Computed values

Sc₂O₃ (R3̄c), uniaxial strain ε = -2% along [11̄00] / PBEsol (remark: without LO-TO splitting) / highest phonon wavenumber at q = 0 (without LO–TO splitting) 646 cm⁻¹ [measured: unstrained Sc2O3 (Ia-3): highest zone-centre phonon = 669 cm⁻¹ (powder, Raman)]